Simulation summary

Crystal	Space group	Case	Method	Remark	Result	lab value
TiCo(110)	Pm$\bar{3}$m, cubic	12.5 Å slab	RPBE	doubtful	magnetic moment 0.19 Bohr magnetons per atom	-
MgCo3O4	P2/m	Ni substituting for Co (site 1 of 2), 1 in 12	DFT (PBEsol)	-	cell length a 3.011 angstrom; unit-cell edge length b 2.885 angstrom; c-axis length 8.267 angstrom; average distance from the impurity site to the 6 nearest atoms 2.064 angstrom; volume change per atom 0.073 %	-
orthorhombic nickel germanide	Pnma, orthorhombic	-	DFT (PBEsol)	-	cell length a 5.316 angstrom; unit-cell edge length b 3.440 angstrom; c-axis length 5.734 angstrom; ρ 8.319 g/cm³; average distance from each atom to its closest neighbor 2.322 angstrom; min. internuclear distance 2.322 angstrom	a = 5.381, b = 3.428, c = 5.811 Å (diffraction, on the paper's own axes)
AgAu(11$\bar{2}$0)	R$\bar{3}$m, rhombohedral	7.3 Å slab	DFT (PBEsol)	doubtful: it includes the strain energy of another functional's geometry	surface formation energy 1.22 J m⁻²	-
cubic magnesium silicide	-	neutral V$_{Mg}$, 24-site supercell	HSE06 hybrid DFT	doubtful: the moment doesn't fit the electron count, so bands are partly filled on this k-mesh	theoretical largest energy gap near the Fermi level 0.482 eV; theoretical energy gap between occupied and unoccupied states 0.000 eV; net spin magnetisation per cell 0.750 Bohr magnetons; maximum local spin moment 0.066 Bohr magnetons	undoped Mg2Si (antifluorite, Fm-3m): band gap 0.77 eV (0 K)
Al$_{6}$GaPAs$_{6}$	Imm2, orthorhombic	-	PBEsol+D3	-	theoretical largest energy gap near the Fermi level 1.347 eV; theoretical energy gap between occupied and unoccupied states 1.347 eV	-
MoW$_{2}$Si$_{6}$(001)	Immm, orthorhombic	4.8 Å slab	DFT (PBE)	-	surface formation energy 2.65 J m⁻²	-
GaAu	-	film, in (001) orientation,, around 13 angstroms thick, outermost gallium swapped out for aluminum	RPBE	-	work function φ 4.17 eV	-
Si$_{5}$Ge$_{2}$C	P$\bar{4}$2m, tetragonal	-	DFT (PBE)	-	mean density of states in a window of roughly ±0.4 eV centred on E$_{F}$ 0.093 states/eV per atom	-
zinc silicon nitride	R3m, rhombohedral	neutral V$_{N}$ (next to 1 Si), 28-atom cell, μ$_{i}$ = μ$_{i}$(pure element)	PET-OMat-S (machine-learned potential)	-	formation enthalpy 1.10 eV	-
cassiterite (tin dioxide)	-	-	HSE06@PBE	-	theoretical energy band gap 2.48 eV	band gap 3.5 eV (rutile)
Mo$_{2}$Ti(001)	Fmmm, orthorhombic	13.1 Å slab	DFT (PBE)	doubtful: it includes the strain energy of another functional's geometry	surface formation energy 2.56 J m⁻²	-